Simulation summary

[DFT-PBE] CaB6 [Pm-3m]: incompressibility = 150 GPa [experiment: bulk modulus = 170 GPa (powder, synchrotron XRD in a diamond anvil cell at room temperature)]
[DFT (r2SCAN)] A7 Sb: incompressibility = 34 GPa [experiment: bulk modulus = 41.1 GPa (298 K)]